First-principles data

[DFT-r2SCAN] Lu₃GaO₆ (Cmc2₁, orthorhombic), at 12 GPa: cell volume per atom = 11.7 Å³/atom
[SCAN+rVV10] ScAlN2 (R-3m), -0.8% uniaxial strain along [11-20]: theoretical direct band gap = 2.965 eV
[DFT-PBEsol] ordered InTe₀.₅S₀.₅ (Pmn2₁, orthorhombic), +1.2% uniaxial strain along [001]: cell volume per atom = 27.3 Å³/atom
[DFT-PBEsol] RbLa₂TlSe₄ (P6̄m2, hexagonal): lowest q = 0 optical phonon frequency ν_opt (minus sign if imaginary) = 32.48 cm^-1, average high-frequency dielectric constant = 6.488, n_avg (long-wavelength limit, mean over directions) = 2.547, birefringence Δn (n_e − n_o) = -0.209
[DFT-r2SCAN] ordered K₀.₅Rb₀.₅AgO₂ (Amm2, orthorhombic), at 2.5 GPa: distance from oxygen to the furthest atom in its first coordination sphere = 2.004 Å, ΔV/V_0 = -10.83 %
[DFT-PBEsol] Y₂PtN₂ (I4/mmm, tetragonal) (remark: without LO-TO splitting): highest optical phonon frequency at Γ = 641 cm^-1
[DFT-r2SCAN] Cd5HgS6 (P3m1): lowest q = 0 optical phonon frequency ν_opt (minus sign if imaginary) = 21.17 cm^-1, lattice thermal conductivity at 300 K, averaged over x, y and z = 3.522 W m⁻¹ K⁻¹, phonon thermal conductivity perpendicular to the c-axis at 300 K = 4.333 W m⁻¹ K⁻¹, orientation-averaged phonon thermal conductivity at 300 K for isotopically pure material = 3.633 W m⁻¹ K⁻¹
[r2SCAN50+SOC] In7As6Sb (R3m): theoretical direct band gap = 1.532 eV
[DFT-r2SCAN] Nb4Se3S (P-6m2): ΔH_f = -0.81 eV per atom
[DFT-PBEsol] LiBaSrCuO₄ (Pmmm, orthorhombic) (remark: doubtful): average high-frequency dielectric constant = 5.615, n_avg (long-wavelength limit, mean over directions) = 2.370
[DFT-HSE06] Mg₂C₃ (dimagnesium tricarbide) (C2/m, monoclinic), +1.2% uniaxial strain along [001]: lowest q = 0 optical phonon frequency ν_opt (minus sign if imaginary) = 234.4 cm^-1
[DFT-r2SCAN] Pt₃Pd₃Ag₃CdIn₂ (Cmm2, orthorhombic): incompressibility = 148 GPa
[optPBE-vdW] super-Cmcm indium monoantimonide: lowest q = 0 optical phonon frequency ν_opt (minus sign if imaginary) = 18.36 cm^-1
[DFT-PBEsol] ordered Hf₀.₅Zr₀.₅RuBi (P4̄m2, tetragonal), on the lattice of HfZrRu2Sb2 (remark: without LO-TO splitting): highest optical phonon frequency at Γ = 211 cm^-1
[HISS] CaTa₂O₆ (calcium metatantalate) (C2/m, monoclinic): theoretical energy band gap = 6.69 eV [experiment: CaTa2O6 (phase not stated): band gap 4.0 eV]
[DFT-PBEsol] Ba₄Ag₃AuAs₂P₂ (Imm2, orthorhombic) (remark: doubtful: it relaxed to a cell whose proportions differ from the given one's by over 8%): cell volume per atom = 25.8 Å³/atom
[DFT-r2SCAN] TiVMoRu (F4̄3m, cubic): electron-phonon resistivity at 300 K = 14.6 μΩ cm
[optB88-vdW] zinc aluminate spinel (Fd3̄m, cubic), -1% biaxial strain in the (110) plane: theoretical direct band gap = 4.057 eV
[DFT-HSE06] LaPt₂CuSi₂ (P3̄m1, trigonal), on the lattice of LaPt2PdSi2: theoretical energy band gap = 0.00 eV
[PET-OMat-S (machine-learned potential)] Sr₂Pt₃Sn (R3̄m, rhombohedral): lowest q = 0 optical phonon frequency ν_opt (minus sign if imaginary) = 69.28 cm^-1
[r2SCANh] Zn5SSe4 (R3m): theoretical energy band gap = 2.52 eV [experiment: ZnS0.2Se0.8 (P63mc): band gap 2.84 eV (nanostructure, UV-vis absorption edge)]
[DFT (LDA)] CaNb2Ir2 (I4/mmm): cell volume per atom = 19.8 Å³/atom
[r2SCAN-L] Nb₂TaIr (P4₂/mmc, tetragonal): cell volume per atom = 17.2 Å³/atom
[DFT-PBEsol] Mo2Ru4AgAl (R-3m): electron-phonon resistivity at 300 K = 56.5 μΩ cm